| Formula | Space group | Case | Theory | Result | observed |
|---|---|---|---|---|---|
| KPtH<sub>2</sub> | P4/mmm, #123 | - | DFT (r2SCAN) | V/N 14.2 Å³ per atom | - |
| YGe<sub>3</sub> | Cmcm, #63 | - | r²SCAN+rVV10 | heat of formation -0.32 eV atom⁻¹ | - |
| cubic nickel monoxide | - | - | a learned potential, quasi-harmonic to first order, on a structure that the potential relaxed and DFT didn't | mean linear thermal expansivity at room temperature calculated with a machine-learned force field (MLFF) 9.4 ×10⁻⁶ K⁻¹; mean linear thermal expansion coefficient from 300 to 1000 K predicted by a machine-learning potential 11.1 ×10⁻⁶ K⁻¹; Grüneisen parameter γ at room temperature (MLIP) 1.61; (∂P/∂T)_V at room temperature from a machine-learned interatomic potential 5.94 MPa/K; a-axis CTE at room temperature (MLIP) 9.4 ×10⁻⁶ K⁻¹; linear thermal expansion coefficient along the b axis at room temperature from a machine-learned potential 9.4 ×10⁻⁶ K⁻¹ | linear thermal expansion coefficient 14 10⁻⁶/K; NiO (trigonal, R-3m): Grüneisen parameter 1.391 (single crystal, 296 K, ultrasonic pulse) |
| NaMoO3 | P63/mmc | - | DFT (r2SCAN) | heat of formation -2.01 eV atom⁻¹ | - |
| In<sub>2</sub>TaMoS<sub>4</sub> | P-6m2, #187 | - | rev-vdW-DF2 | crystallographic density D<sub>x</sub> 6.42 g cm⁻³; formation energy with respect to competing phases 44 meV per atom; total DOS at the Fermi energy 0.35 per eV per atom | - |
| Th<sub>4</sub>Si<sub>3</sub>Te<sub>2</sub> | P-3m1, #164 | - | r²SCAN with the coupling to phonons | linear specific heat coefficient at the r2SCAN level 11.89 mJ/(mol K²) | - |
| SrAgP | P6<sub>3</sub>/mmc, #194 | - | r²SCAN, of the electrons alone, at long wavelengths | refractive index (RI) 3.320; double refraction 0.716 | - |
| Rb2AlB3O7 | P21/c | - | DFT (r2SCAN) | heat of formation -2.66 eV atom⁻¹ | - |
| Li<sub>3</sub>YBi<sub>2</sub> | P-3m1, #164 | temperature: 300 | scattering in proportion to the density of states in r²SCAN with spin-orbit coupling | undoped Seebeck coefficient at room temperature (scattering rate proportional to the DOS) 46 μV/K | - |
| SrCuScTe<sub>3</sub> | Cmcm, #63 | - | r²SCAN+rVV10 | maximum eigenvalue of the hole effective-mass tensor 0.98 mₑ; separation ΔE between the top valence band and the next lower band at the hole band edge 0.09 eV; minimum interband spacing to the next-higher band over near-edge electron states 0.15 eV; minimum splitting between the top two valence bands near the VBM 0.02 eV; limited DOS effective mass of electrons 0.76 mₑ | - |
| K<sub>7</sub>SrCuSb | P3m1, #156 | - | DFT (r2SCAN) | crystallographic density D<sub>x</sub> 1.53 g cm⁻³; formation energy with respect to competing phases 119 meV per atom; atomisation energy per atom 1.60 eV atom⁻¹ | - |
| Na<sub>2</sub>RuONBr<sub>5</sub> | Pnma, #62 | - | r²SCAN+rVV10 | magnetization M 0.00 μB/atom | - |
| Zr<sub>6</sub>ReBi<sub>2</sub> | P-62m, #189 | - | DFT-PBEsol | logarithmically averaged phonon energy ħω_log 9.6 meV; London magnetic penetration depth of the defect-free crystal 130 nm; superconducting coherence length in the clean limit 5 nm; superconducting gap variation over the Fermi surface 31 %; λ⟨ω²⟩ 270 meV² | - |
| Ag3Ir(CN)6 | C2/m | - | DFT (r2SCAN) | static relative permittivity 6.0 | - |
| vanadia (V<sub>2</sub>O<sub>5</sub>) | C2, #5 | - | r²SCAN, harmonic | lowest zone-centre optical mode frequency calculated with r2SCAN (negative if imaginary) 68 cm⁻¹; highest q = 0 phonon frequency from the analytic part of the r2SCAN dynamical matrix 1080 cm⁻¹; ω<sub>min</sub> at cell-doubling q-points (r2SCAN, negative if imaginary) -37 cm⁻¹; r2SCAN most negative phonon frequency (0 if no imaginary modes) -37 cm⁻¹; highest r2SCAN phonon frequency 1092 cm⁻¹ | V2O5 (Pmmn): highest zone-centre phonon 992 cm⁻¹ (Raman spectroscopy) |
| Ac<sub>3</sub>GaO<sub>6</sub> | P2<sub>1</sub>/c, #14 | - | DFT (r2SCAN) | electronic part of the relative permittivity at the r²SCAN level 4.33 | - |
| M-neodymium orthotantalate | - | temperature: 300 | DFT (r2SCAN) | largest eigenvalue of κ<sub>lat</sub> (r2SCAN, phonon BTE, T = 300 K) 4.93 W/(m K); mean κ<sub>lat</sub> at room temperature with no phonon–isotope scattering (r2SCAN phonon BTE) 4.25 W/(m K); 4ph scattering rate Γ<sub>4ph</sub> normalised by the total rate for heat-carrying modes at room temperature (BTE with r2SCAN force constants) 9 %; phonon mean free path at which the normalized cumulative κ<sub>L</sub> reaches 0.5 (BTE with r2SCAN, T = 300 K) 15.1 nm | - |
| ZrTi<sub>4</sub>Tc<sub>3</sub> | P4/mmm, #123 | - | DFT (r2SCAN) | heat of formation -0.41 eV atom⁻¹ | - |
| KCo2Se2 | I4/mmm | - | r²SCAN+rVV10 | V/N 20.4 Å³ per atom | - |
| Yb<sub>2</sub>Ge | Fm-3m, #225 | - | DFT (r2SCAN) | calculated electronic band gap 0.00 eV | - |
| YReC | P42/mmc | - | r²SCAN+rVV10 | magnetization M 0.00 μB/atom | - |
| Li2BaGeO4 | I-42m | - | evGW0 from r²SCAN | minimum direct band gap (evGW0) 7.01 eV | - |
| Hf4CN2S2 | P-3m1 | wavelength: 633, thickness: 10 | PBEsol, for the best-conducting or the mean polarisation | energy of the lowest-lying plasmon mode for the most conducting or the mean polarization 1.74 eV | - |
| Pb<sub>3</sub>InTe<sub>4</sub> | Pm-3m, #221 | - | DFT-PBEsol | logarithmically averaged phonon energy ħω_log 5.1 meV; London magnetic penetration depth of the defect-free crystal 161 nm; superconducting coherence length in the clean limit 29 nm; superconducting gap variation over the Fermi surface 12 %; λ⟨ω²⟩ 50 meV² | - |